First-principles data

Within SevenNet-l3i5 (machine-learned potential), a neutral vacancy on the O sublattice (next to 3 Mg and 3 Zn) in ZnMg3O4 (#166) (32-atom cell, from the pure elements) is found to have a formation energy of 5.18 eV.
A 2D slab of SnP2S6 (#146) (2 layers) was studied in HSE06@PBE, where its electron affinity equals 4.73 eV.
Within DFT (PBE), the (001) surface of HfTiO4 (P21) (5.1 Å film) is found to have an electron affinity of 1.70 eV.
NiAgSrAs2 (#119) was studied in DFT (PBEsol), where its volume equals 19.1 Å³/atom.
Within DFT (PBE), a neutral vacancy on the N sublattice (site 2 of 6) in TiZrN2 (#38) (24-atom cell) is found to have a density of states within about 0.4 eV of the Fermi level of 0.439 states/eV per atom.
the (0001) InScO3 surface (#148) (18.9 Å film) was studied in RPBE, where its electron affinity equals 2.64 eV.
F substituting for O in CaHgOS (P63mc) (under +1.6% of biaxial strain in the (0001) plane (on the ordered crystal's own axes), 25% F) was studied in DFT (r2SCAN) (remark: doubtful: the moment doesn't fit the electron count, so bands are partly filled on this k-mesh), where its net spin moment of the cell equals 0.796 μB and its largest spin moment on one atom equals 0.191 μB.
cotunnite-type BaCl2 was studied in DFT (PBE), where its volume equals 30.4 Å³/atom. As measured, BaCl2 (Pnma) has a volume of 29.24 Å³/atom (diffraction).